DFT results

Crystal, Space group, Case, experiment, Method, Remark, Calculated bandgap [eV]
defect chalcopyrite manganese selenogallate, -, "(001)-plane biaxial strain: -3.6%, cell clamped out of plane", "unstrained MnGa2Se4 (I-4): band gap = 2.5 eV (single crystal, 298 K, optical absorption edge)", B3LYP, "doubtful: the step to a band edge, which was taken from another method's bands, may not hold here", 2.58
ZrIr2SSe5, "Cm, #8", -, -, r2SCAN+rVV10, -, 0.00
monoclinic aluminum orthoniobate, -, -, -, DFT (PBEsol), -, 3.57
gallium chloride, "P-1, #2", -, -, DD-r2SCANH+SOC, -, 7.78
RbGaPH, "P6_3mc, #186", -, -, M05-2X, -, 4.73
Y2GeBrCl, "C2/m, #12", -, -, HSE06+D3(BJ), -, 0.38
ordered Al0.8Ga0.2N, "Immm, #71", under biaxial strain of -3.6% in the (001) plane, -, HLE16, -, 3.54
SrLaSbS, R3m, -, -, HISS+SOC, -, 0.56
Ge2BiSbSe5, "Cm, #8", "ε_[100] = -0.5%, uniaxial", -, evGW@r2SCAN, -, 0.25
TlSnBr3, "R-3, #148", in the TlSnCl3 lattice, -, r2SCAN+rVV10, -, 2.70
RbHgF, "P4/nmm, #129", in the CsHgF lattice, -, B3PW91, -, 2.36
ordered PdGe0.4Si0.6, "P4/mmm, #123", -, -, hybrid DFT (HSE06), -, 0.00